First-principles data

formula	symmetry	system	theory	remark	result	observed
Ge3Si	P63mc, No. 186	under biaxial strain of -2.4% in the (0001) plane, other dimensions fixed	Tersoff (force field)	-	softest optical mode frequency at q = 0 (negative if unstable) 76.14 cm⁻¹	-
HfZr3	P63/mmc	+0.8% biaxial strain in the (0001) plane	GGA-PBEsol	doubtful	strain energy per atom 1.632 meV/atom	-
AlAgCo2	Fm-3m, No. 225	-	GGA-PBE	-	E_form 0.1 eV atom⁻¹	-
β-GaCo	-	-	WC	-	mean atomic volume 12 Å^3/atom	volume = 11.98 Å³/atom (diffraction)
Ru2NbZrSi2	Pm, No. 6	6 GPa	r²SCAN	-	longest center-to-vertex distance in the Nb coordination polyhedron 3.385 angstrom; volume change -2.521 %	-
Fe3Co2Mn	P4/mmm	-	GGA-PBE	-	E_form 0.0 eV atom⁻¹	-
rubidium trisulfide	Cmc21, No. 36	-	GGA-PBE	-	mean atomic volume 31 Å^3/atom	volume = 30.28 Å³/atom (diffraction)
tetragonal PbTiO3	P4mm	-2.4% biaxial strain in the (001) plane	GGA-PBEsol	-	a-axis lattice constant 3.782 angstrom; cell parameter along the c axis 4.555 angstrom; mass density 7.724 g cm⁻³; average nearest-neighbor distance ⟨d_NN⟩ 1.978 angstrom; minimum first-shell distance around Pb 2.474 angstrom; longest center-to-vertex distance in the Pb coordination polyhedron 2.769 angstrom	unstrained PbTiO3 (P4mm): density = 7.9 g/cm³ (single crystal); unstrained PbTiO3 (tetragonal perovskite, P4mm): a = 3.9, c = 4.142 Å (298 K, X-ray powder diffraction)